Simulation summary

Crystal	Symmetry	Case	experimental value	Theory	Volume per atom [A^3/atom]
Sn3Si5C4Ge4	P3m1	at 5 GPa	-	DFT (r2SCAN)	17
monoclinic Sn$_2$CdMgO$_6$	Cm	-	-	PET-OMat-S+D3(BJ) (machine-learned potential)	13
hexagonal GeTe	P6$_3$/mmc	-	GeTe (Fm-3m): volume 27.16 Å³/atom (diffraction)	r²SCAN+rVV10	27
monoclinic Zn$_3$HgS$_3$Te	Cm	uniaxially strained by -1.5% along [001]	-	Stillinger-Weber (force field)	23
rhombohedral SnCdMgGeO$_6$	R3	-1.5% equibiaxial strain in (0001)	-	vdW-DF-cx	11
tetragonal AlTiSm$_2$O$_6$	P4/mmm	-	-	MACE-MPA-0 (machine-learned potential)	11
tetragonal In$_2$Ti	I4/mmm	-	-	WC	21
tetragonal CaMnAsBi	I4/mmm	+3% equibiaxial strain in (001)	-	DFT (PBE)	25
beta-Ta	P4$_2$/mnm	+0.5% equibiaxial strain in (001)	unstrained Ta (P-421m): volume 18.34 Å³/atom (diffraction)	EAM (force field)	18
calcite-type InBO3	R-3c	-3% biaxial strain in the (10-10) plane	unstrained InBO3 (R-3c): volume 10.36 Å³/atom (296 K, diffraction)	DFT (PBEsol)	10
trigonal Zn$_7$CdS$_8$	P3m1	-	-	Stillinger-Weber (force field)	20
MgSn5O6	Cm	-	-	DFT (PBE)	19
C15 V$_2$Zr	-	-	volume 17.23 Å³/atom (diffraction)	DFT (PBEsol)	16
D022 Al$_3$Ta	I4/mmm	-	volume 15.75 Å³/atom (293 K, diffraction)	EAM (force field)	17
FeSi-type CoSi	-	-	-	GFN1-xTB (tight binding)	11
half-Heusler FeTaSb	F-43m	+0.5% equibiaxial strain in (001)	-	WC	17